Experimentally, BP (F-43m) has a smallest direct gap of 4.25 eV (film, photo- and electroreflectance). With GGA-PBEsol, we obtain for cubic boron phosphide (-1.2% biaxial strain in the (110) plane) a theoretical Eg^dir of 3.243 eV. With GGA-PBE, we obtain for ordered CoSn0.5Si0.5 [Imm2] (-3% biaxial strain in the (100) plane, other dimensions held) (remark: doubtful) an E_strained − E_unstrained of 33.17 meV atom⁻¹. Calculations on barium cadmium phosphide (BaCd2P2) [P-3m1] (-0.5% biaxial strain in the (11-20) plane) with PET-OMAD-S+D3(BJ) (machine-learned potential) yield an E_strained − E_unstrained of 0.477 meV atom⁻¹ and an average of the two in-plane principal stresses (tension taken as positive) of -0.651 GPa. Calculations on MgCdSn2O4 [Pm] with rev-vdW-DF2 yield a volume of 16.8 Å³ per atom. With SCAN, we obtain for Hf3Ti4N7 [R-3m] (at 16 GPa) a volume of 9.8 Å³ per atom. Calculations on the Pt-Mn compound PtMn2 [Immm] with GGA-PBEsol (remark: not the ground state) yield a total magnetic moment per atom of 2.58 μB/atom. Calculations on Sc3SnC [Pm-3m] with GGA-PBEsol yield an average DOS within approximately ±0.2 eV of the Fermi level of 0.486 states/eV per atom, a VRH shear modulus G of 88.43 GPa, a modulus of elasticity (Hill average) of 209.1 GPa, a c11 of 244.6 GPa, a c12 of 42.43 GPa and a c44 of 80.86 GPa. Calculations on InGaPSb [Pmm2] (+2% biaxial strain in the (001) plane) with LDA yield a volume of 26.7 Å³ per atom. Calculations on a sheet of PdPtSe2S2 (+2.25% uniaxial strain along a shortest lattice vector) with optB88-vdW yield an electron affinity (EA) of 4.42 eV. Calculations on CoCu [P-6m2] (+2.25% biaxial strain in the (10-10) plane) with LDA yield a total magnetic moment per atom of 0.73 μB/atom. With r²SCAN, we obtain for C2SiZr [P63mc] a hole conductivity effective mass (directional harmonic mean) of 0.291 m0, a VRH shear modulus G of 50.49 GPa, a modulus of elasticity (Hill average) of 137.5 GPa, a c11 of 276.8 GPa and a c12 of 92.09 GPa. With HSE, we obtain for AsB4N3 [Pmm2] a theoretical band gap Eg of 1.16 eV. Experimentally, unstrained Ni3Mn (L1_2, Pm-3m) has a = 3.59 Å. Calculations on L12 Ni3Mn [Pm-3m] (-0.5% biaxial strain in the (111) plane) with GGA-PBEsol yield a lattice parameter along the a axis of 3.496 Å, a density ρ of 8.979 g/cm^3, a mean nearest-neighbor separation of 2.466 Å, a minimum first-shell coordination distance d_min of Ni of 2.466 Å, a longest Ni–X distance (X = first-shell neighbor) of 2.478 Å and an out-of-plane strain normal to (111) of 0.263 %. With SevenNet-l3i5 (machine-learned potential), we obtain for strontium ruthenium lead oxide (Sr2RuPbO6) [P4/mmm] a c44 of 38.27 GPa. Calculations on AlB7N8 [Pmm2] (at 3 GPa) with PBE+D3(BJ) (remark: doubtful) yield a hole conductivity effective mass (directional harmonic mean) of 1.248 m0. Calculations on V3Mn3Sn2 [Pm] (at 7.5 GPa) with MACE-MPA-0 (machine-learned potential) yield a volume of 13.9 Å³ per atom. Calculations on a 2D sheet of STeW (-0.5% biaxial strain in its plane) with PET-MAD-S 1.6+D3(BJ) (machine-learned potential) (remark: without LO-TO splitting) yield an ω_max(Γ) of 384 cm-1. With PET-OMat-S (machine-learned potential), we obtain for ordered K1.5Li0.5O [Pn-3m] (at 4 GPa) a volume of 18.1 Å³ per atom. With LDA, we obtain for a 2D sheet of Sb2SeTe2 (remark: doubtful) a valence band maximum below the vacuum level of 5.61 eV. Calculations on V2GeSn [R3m] with GGA-PBE yield a lowest optical-branch frequency at the BZ center (negative for an imaginary mode) of 84.13 cm-1. With r2SCAN0, we obtain for barium lanthanum titanium oxide (BaLa2TiO6) [R32] (at 8 GPa) a theoretical Eg^dir of 4.505 eV. With r²SCAN, we obtain for silver gallium antimonide (Ag6GaSb) [Pmm2] a formation energy per atom of 0.04 eV atom⁻¹. Calculations on Al2Ga2N3P [Amm2] (Ama2 order) with LDA (remark: doubtful: it includes the strain energy of another functional's geometry) yield a total energy with respect to the Fmm2-ordered phase of 80.81 meV atom⁻¹. With MACE-MPA-0 (machine-learned potential), we obtain for the Nb-Co-Ag compound Nb2Co3Ag [R-3m] (-0.5% uniaxial strain along [1-100]) an E_strained − E_unstrained of 0.191 meV atom⁻¹ and a longitudinal stress in uniaxial tension (+) or compression (−) of -0.878 GPa. Calculations on GeLi2S4Sr [I-42m] (+0.8% biaxial strain in the (001) plane) with PBE+D3 yield an electron effective mass m* of 0.46 m0. Calculations on WTi4C5 [R-3m] (+2% biaxial strain in the (10-10) plane) with GGA-PBE yield a volume of 10.5 Å³ per atom. With PET-OMAD-S (machine-learned potential), we obtain for NaMo3O9 [P6/mmm] a VRH shear modulus G of 92.73 GPa, a modulus of elasticity (Hill average) of 234.2 GPa, a c11 of 326.9 GPa, a c12 of 102.7 GPa, a c13 of 32.74 GPa and a c33 of 498.9 GPa. Calculations on CuAu-ordered GaAs0.5Sb0.5 with LDA yield a VRH shear modulus G of 38.08 GPa, a modulus of elasticity (Hill average) of 95.05 GPa, a c11 of 119.6 GPa, a c12 of 24.50 GPa, a c13 of 44.67 GPa and a c33 of 99.15 GPa. With PBE+D3(BJ), we obtain for magnesium copper phosphide (MgCuP) [Pnma] (remark: doubtful: the gap is so narrow that the bands may be crossed or inverted) a theoretical Eg^dir of 0.513 eV. Calculations on Hf6CN5 [C2/m] with r²SCAN yield a minimum first-shell coordination distance d_min of Hf of 2.225 Å and a longest Hf–X distance (X = first-shell neighbor) of 2.309 Å. Calculations on elpasolite cesium sodium lanthanum chloride [Fm-3m] with HSE06@PBE yield a theoretical band gap Eg of 6.70 eV. With GLLB-SC, we obtain for ordered Cd0.5Zn0.5S [P3m1] (+1.5% uniaxial strain along [1-100]) a hole conductivity effective mass (directional harmonic mean) of 0.545 m0.